DFT results

crystal & symmetry & case & method & average volume per atom [A^3/atom] & lab value \\
\hline
LiNbO3-type LiTaO3 & - & under biaxial strain of -1.2% in the (0001) plane & PBE & 11 & unstrained LiTaO3 (R3c): volume 10.56 Å³/atom (diffraction) \\
AgFeGeO4 & P6222 & - & PBE+U & 17 & - \\
Sn2GeSiO8 & C2 & [100] axis strained uniaxially by +3% & MACE-MPA-0 (machine-learned potential) & 18 & - \\
In2GaN3 & Imm2 & - & SevenNet-0 (machine-learned potential) & 15 & - \\
CdZnSn2O6 & R3 & [11-20] axis strained uniaxially by -0.5% & PBEsol & 12 & - \\
PtNi3Si4 & Cmc21 & [010] axis strained uniaxially by +0.8% & WC & 13 & - \\
NbAg & Pm-3m & - & r2SCAN+rVV10 & 18 & - \\
Ni4GeSi3 & R3 & under biaxial strain of +0.5% in the (0001) plane & MACE-MPA-0 (machine-learned potential) & 12 & - \\
NaCl-type ScS & - & - & SCAN & 18 & volume 17.23 Å³/atom (diffraction) \\
Co4NiSi10 & C2/m & - & optB88-vdW & 13 & - \\
AgBiSCl2 & Cmcm & - & PBE+D3(BJ) & 24 & volume 24.02 Å³/atom (diffraction) \\
TaNbCN & R3m & under biaxial strain of +3% in the (11-20) plane & LDA & 11 & - \\
BaCaZr2O6 & Cmmm & - & PBE & 15 & - \\
BaRu2Sb2S & P4/mmm & - & PBEsol & 22 & - \\
LuTaPtZn & P4mm & - & r2SCAN & 18 & - \\
NaLiTaNbO6 & R3 & +2% biaxial strain in the (10-10) plane & PBE & 12 & - \\
PtPdNi2Si4 & Pm & - & LDA & 13 & - \\
Rb2KFeO3 & C2/m & - & PBE+U & 21 & - \\
Ge2SiC & P3m1 & at 1 GPa & rev-vdW-DF2 & 16 & - \\
SrRuO3 & Cmcm & at 10 GPa & PET-OMAD-S (machine-learned potential) & 11 & SrRuO3 (Pnma) at ambient pressure: volume 12.08 Å³/atom (diffraction) \\
NbW6 & Fmmm & - & GFN1-xTB (tight binding) & 17 & - \\
ZrV3Ru2B & Fd-3m & - & PBE & 14 & - \\
ZrGeN2 & R-3m & - & PBEsol & 13 & - \\
InGa2N3 & Cm & - & PBE & 13 & - \\
TaW2Ti & Pmmm & - & PBE & 17 & - \\
BaSrHfTiO6 & F-43m & - & SCAN & 13 & - \\
HfTiGe2O8 & Immm & - & PET-OMAD-S (machine-learned potential) & 10 & - \\
Ti3V2N5 & R-3m & at 5 GPa & GFN1-xTB (tight binding) & 8 & - \\
famatinite Cu3SbS4 & I-42m & - & LDA & 19 & volume 19.49 Å³/atom (diffraction) \\
MoWN2 & P-6m2 & P-6m2 ordering, 25% unlike pairs & SevenNet-l3i5 (machine-learned potential) & 10 & - \\
PbGe3Te4 & Cm & - & PBEsol & 28 & - \\
wurtzite MgTe & P63mc & under biaxial strain of +2% in the (0001) plane & PBEsol & 35 & unstrained MgTe (P63mc): volume 33.00 Å³/atom (diffraction) \\